First-principles data

| Crystal | Space group | System | Functional | Result | experiment |
|---|---|---|---|---|---|
| fluorite-type BaCl2 | - | at 2 GPa | DFT (PBEsol) | lattice parameter a 7.118 Å; density 3.835 g cm⁻³; mean nearest-neighbour (NN) spacing 3.082 Å; distance from chlorine to the closest atom in its first coordination shell 3.082 Å; maximum first-shell Cl–neighbour separation r_max 3.082 Å; relative volume change -5.063 % | BaCl2 (Pnma) at ambient pressure: density = 3.9 g/cm³ (298 K); BaCl2 (cubic high-temperature, Fm-3m) at ambient pressure: a = 7.6 Å (above 920 C) |
| perovskite KMgF3 | - | - | DFT (PBEsol) | lattice parameter a 3.992 Å; density 3.144 g cm⁻³; mean nearest-neighbour (NN) spacing 2.161 Å | a = 3.99 Å (diffraction), density = 3.15 g/cm³ (perovskite) |
| Ti2AlC MAX phase | - | -0.75% biaxial strain in the (0001) plane | DFT (PBEsol) | lattice parameter a 3.015 Å; c lattice constant 13.69 Å; density 4.152 g cm⁻³; mean nearest-neighbour (NN) spacing 2.278 Å; distance from aluminum to the closest atom in its first coordination shell 2.869 Å; maximum first-shell Al–neighbour separation r_max 3.015 Å | unstrained Ti2AlC (211 MAX phase, P63/mmc): density = 4.1 g/cm³; unstrained Ti2AlC (P63/mmc): a = 3.04, c = 13.6 Å (powder, XRD) |
| TiSiC2 | R3m | - | DFT (PBEsol) | lattice parameter a 3.169 Å; c lattice constant 15.99 Å; density 3.582 g cm⁻³; mean nearest-neighbour (NN) spacing 1.927 Å; distance from carbon to the closest atom in its first coordination shell 1.900 Å; maximum first-shell C–neighbour separation r_max 2.068 Å | - |
| pyrite FeS2 | Pa-3 | - | DFT (PBEsol) | lattice parameter a 5.341 Å; density 5.231 g cm⁻³; mean nearest-neighbour (NN) spacing 2.198 Å | a = 5.418 Å (pyrite), density = 4.9 g/cm³ (pyrite, mean specific gravity of gem material) |
| beta1-Ni3Si | - | +0.8% uniaxial strain along [111] | DFT (PBEsol) | lattice parameter a 3.466 Å; density 8.143 g cm⁻³; mean nearest-neighbour (NN) spacing 2.443 Å; distance from nickel to the closest atom in its first coordination shell 2.443 Å; maximum first-shell Ni–neighbour separation r_max 2.459 Å; mean transverse strain ε_trans -0.190 % | unstrained Ni3Si (cubic, Pm-3m): density = 7.9 g/cm³; unstrained Ni3Si (L1_2, Pm-3m): a = 3.5 Å |
| FeB-type TiSi | - | - | DFT (PBEsol) | lattice parameter a 6.455 Å; b 3.621 Å; c lattice constant 4.963 Å; density 4.349 g cm⁻³; mean nearest-neighbour (NN) spacing 2.467 Å | a = 6.55, b = 3.64, c = 4.99 Å (published cell of synthetic TiSi, on the paper's own axes), density = 4.21 g/cm³ (X-ray) |
| SrGaSiH | P3m1, trigonal | - | DFT (PBEsol) | lattice parameter a 4.149 Å; c lattice constant 4.841 Å; density 4.289 g cm⁻³; distance from strontium to the closest atom in its first coordination shell 2.432 Å; maximum first-shell Sr–neighbour separation r_max 2.432 Å | a = 4.188, c = 5.003 Å (diffraction) |
| cubic YSn3 | - | - | DFT (PBEsol) | lattice parameter a 4.645 Å; density 7.372 g cm⁻³; mean nearest-neighbour (NN) spacing 3.285 Å; average distance from Y to its 12 nearest neighbors 3.285 Å | a = 4.667 Å (experimental value quoted from Kawashima et al.) |
| Pd | Fm-3m, cubic | at 4 GPa | DFT (PBEsol) | lattice parameter a 3.851 Å; density 12.38 g cm⁻³; mean nearest-neighbour (NN) spacing 2.723 Å; distance from palladium to the closest atom in its first coordination shell 2.723 Å; maximum first-shell Pd–neighbour separation r_max 2.723 Å; relative volume change -1.846 % | Pd (Fm-3m) at ambient pressure: a = 3.89 Å (native mineral), density = 12 g/cm³ (near STP) |
| rutile SnO2 | P4_2/mnm, tetragonal | -2.4% biaxial strain in the (001) plane | DFT (PBEsol) | lattice parameter a 4.661 Å; c lattice constant 3.282 Å; density 7.022 g cm⁻³; mean nearest-neighbour (NN) spacing 2.024 Å; distance from oxygen to the closest atom in its first coordination shell 2.024 Å; maximum first-shell O–neighbour separation r_max 2.076 Å | unstrained SnO2 (P42/mnm): density = 7 g/cm³ (288 to 298 K); unstrained SnO2 (rutile, P42/mnm): a = 4.737, c = 3.186 Å (low temperature) |
| antifluorite Na2O | - | - | DFT (PBEsol) | lattice parameter a 5.529 Å; density 2.436 g cm⁻³; mean nearest-neighbour (NN) spacing 2.394 Å; distance from sodium to the closest atom in its first coordination shell 2.394 Å; maximum first-shell Na–neighbour separation r_max 2.394 Å | a = 5.55 Å (fluorite, X-ray diffraction), density = 2.395 g/cm³ |
| RbYS2 | R-3m, rhombohedral | - | DFT (PBEsol) | lattice parameter a 4.018 Å; c lattice constant 22.66 Å; density 3.749 g cm⁻³; mean nearest-neighbour (NN) spacing 2.877 Å; distance from sulfur to the closest atom in its first coordination shell 2.743 Å; maximum first-shell S–neighbour separation r_max 2.743 Å | a = 4.044 Å (X-ray diffraction) |
| β1-NiZn | - | - | DFT (PBEsol) | lattice parameter a 2.669 Å; c lattice constant 3.228 Å; density 8.960 g cm⁻³; mean nearest-neighbour (NN) spacing 2.483 Å | a = 3.87 Å (L1_0, face-centred tetragonal cell) |
| Hf2Au | I4/mmm, tetragonal | - | DFT (PBEsol) | lattice parameter a 3.206 Å; c lattice constant 11.58 Å; density 15.46 g cm⁻³; mean nearest-neighbour (NN) spacing 2.942 Å; distance from hafnium to the closest atom in its first coordination shell 2.942 Å; maximum first-shell Hf–neighbour separation r_max 3.206 Å | a = 3.231, c = 11.606 Å (C11b) |
| Sr2ZnN2 | I4/mmm, tetragonal | +0.75% biaxial strain in the (001) plane | DFT (PBEsol) | lattice parameter a 3.855 Å; c lattice constant 12.67 Å; density 4.737 g cm⁻³; mean nearest-neighbour (NN) spacing 2.096 Å; distance from strontium to the closest atom in its first coordination shell 2.504 Å; maximum first-shell Sr–neighbour separation r_max 2.732 Å | unstrained Sr2ZnN2 (I4/mmm): a = 3.857, c = 12.935 Å (diffraction) |